[rigid-ion Morse (force field)] MgZn2O3 (magnesium zinc oxide) (P3m1, no. 156), P3m1 site ordering, fraction of unlike pairs = 33%: energy relative to the P3m1 ordering with 17% unlike pairs = -0.159 meV/atom
[AM05] V2HfTa2C5 (vanadium hafnium tantalum carbide) (Immm, no. 71) (remark: doubtful: the k-mesh, or the interpolation on it, may be too coarse): N(E) within ~0.2 eV of E_F = 0.378 states/eV per atom
[DFT (PBE)] MnKP2S7 (C2, no. 5): average nearest-neighbor distance at the 6-coordinate Mn site = 2.470 Å
[PBE+D3(BJ)] Hg2Mg2OF6 (Pmmn, no. 59): hole eff. mass (directional harmonic avg.) = 3.295 m_e
[optB88-vdW] α-molybdenum ditelluride: conduction-band effective mass = 0.57 m_e
[DFT (PBE)] Ta-Nb-Co compound TaNbCo4 (P-3m1, no. 164): a-axis lattice constant = 4.767 Å, lattice parameter c = 7.729 Å, crystallographic density D_x = 11.13 g/cm3, mean distance to the closest neighbouring atom = 2.500 Å, shortest Co–neighbor distance in the first coordination shell = 2.354 Å, longest Co–neighbour distance in the first coordination sphere = 2.413 Å
[PET-OMat-S (machine-learned potential)] Re3Fe3Pt2 (Amm2), -4.5% uniaxial strain along [001]: mean atomic volume = 13.4 Å^3/atom
[r2SCAN meta-GGA] LaB5P (P4mm, no. 99): N(E) within ~0.2 eV of E_F = 0.266 states/eV per atom
[PBE+D3(BJ)] In4Se3S (P3m1, no. 156): calculated bandgap energy = 0.40 eV
[Stillinger-Weber (force field)] Zn5S2SeTe2 (R3m, no. 160): mean atomic volume = 23.9 Å^3/atom
[DFT (PBE)] Mg3Zn3P4 (magnesium zinc phosphide) (P-43m, no. 215): calculated minimum vertical band gap = 0.743 eV
[GW (G0W0@PBE)] scandium niobate (P-4m2, no. 115): calculated minimum vertical band gap = 3.104 eV; vs expt.: ScNbO4 (monoclinic wolframite-type, P2/c): band gap 4.8 eV (powder, UV-vis diffuse reflectance)